SevenNet-l3i5 (machine-learned potential) gives Al6Cu2NiCoIr2 (space group I4mm) a highest zone-centre vibration of the computed cell of 377.3 cm⁻¹ and an energy of mixing from IrCoCuAl3 and IrNiCuAl3 in the P4mm structure of -2.810 meV/atom. DFT (r2SCAN) gives LaK2RbBr6 (space group R3) (under biaxial strain of +1% in the (0001) plane) (remark: without LO-TO splitting) a highest zone-center phonon of 157 cm⁻¹. DFT (r2SCAN) gives Mn2SrBa2O8 (space group R-3m) (under biaxial strain of +1.5% in the (0001) plane) a largest spin moment on one atom of 1.540 μB, an energy relative to the unstrained cell of 2.751 meV/atom and a mean in-plane stress, positive in tension of 1.912 GPa. DFT (r2SCAN) predicts that Ni4PdCr (space group F-43m) (remark: not the ground state) has a theoretical band gap of 0.00 eV. DFT (LDA) predicts that TaCa2RbO5 (space group Immm) (remark: doubtful: it includes the strain energy of another functional's geometry) has a formation energy of -3.17 eV per atom. DFT (PBEsol) gives Nb4CN3 (space group Cmm2) an elastic Debye temperature of 739.5 K. PET-OMat-S+D3(BJ) (machine-learned potential) predicts that MgLu2O4 (space group Fd-3m) has a volume of 13.4 Å³ per atom. rev-vdW-DF2 gives Ti3C2 (space group P-3m1) a volume of 11.9 Å³ per atom. DFT (r2SCAN) gives CoCaPH (space group R-3m) a density of 3.789 g/cm³, a mean distance to the nearest neighbour of 1.981 Å, a lattice constant a of 3.696 Å, a lattice constant c of 29.11 Å and a mean distance from the Co site to its first shell of neighbours of 1.570 Å. DFT (r2SCAN) gives HfSi2O6 (space group Cm) an electron effective mass of 1.01 electron masses. DFT (PBEsol) gives Na2CdCl4 (space group Cmmm) (on the lattice of Na2CdBr4) a lowest optical phonon at the zone centre (negative if imaginary) of 49.19 cm⁻¹, a mean electronic relative permittivity of 2.563 and a long-wavelength refractive index (mean over directions) of 1.601. DFT (r2SCAN) predicts that InScYb2O (space group P4/mmm) has a density of states within about 0.2 eV of the Fermi level of 0.164 states/eV per atom. SG4 gives VSn (space group I4/mmm) a volume of 18.6 Å³ per atom. r2SCAN+D3(BJ) predicts that V2SrO6 (space group C2/m) (under biaxial strain of +2.4% in the (010) plane) has a volume of 13.4 Å³ per atom. Experimentally, unstrained V2SrO6 (Pnma) has a volume of 12.49 Å³/atom (diffraction). rVV10 gives BiSb3S4Te2 (space group Pm) a shear modulus (Hill average) of 17.73 GPa, a Young's modulus (Hill average) of 44.78 GPa, a highest zone-centre vibration of the computed cell of 251.6 cm⁻¹ and a Poisson's ratio (Hill average) of 0.263. DFT (PBEsol) predicts that Cu7Ir (space group P4/mmm) has an elastic constant C33 of 225.3 GPa, an elastic constant C44 of 99.63 GPa, a Poisson's ratio (Hill average) of 0.357, a longitudinal speed of sound in a polycrystal of 4.892 km/s, a transverse speed of sound in a polycrystal of 2.306 km/s and an elastic Debye temperature of 340.0 K. hybrid DFT (HSE06) gives TiHfAl4O10 (space group Amm2) a formation energy of -3.20 eV per atom. MACE-MPA-0 (machine-learned potential) predicts that RbNaO2 (space group Imm2) has a lowest optical phonon at the zone centre (negative if imaginary) of 117.3 cm⁻¹. AM05 gives Cd5HgZn2Te8 (space group P3m1) a hole mass (harmonic mean over directions) of 0.126 m_e. DFT (PBEsol) gives CdBeSeTe (space group Pmm2) ([001] axis strained uniaxially by +1%) a lowest optical phonon at the zone centre (negative if imaginary) of 64.24 cm⁻¹. PBE0 gives TeSe2 (space group C2/m) (under biaxial strain of -4.5% in the (100) plane, other dimensions fixed) a theoretical band gap of 1.65 eV. DFT (PBEsol) gives Bi2In3 (space group P-3m1) (in the In3Sb2 lattice) a theoretical band gap of 0.00 eV. MS2 predicts that ZnSe (space group P3m1) (under biaxial strain of +1% in the (0001) plane) has a theoretical smallest direct gap of 1.626 eV. In experiments on unstrained ZnSe (zincblende, F-43m), the band gap is 2.7 eV (298 K). revM11 predicts that Cd2SiTe4 (space group I-42m) has a theoretical smallest direct gap of 6.297 eV.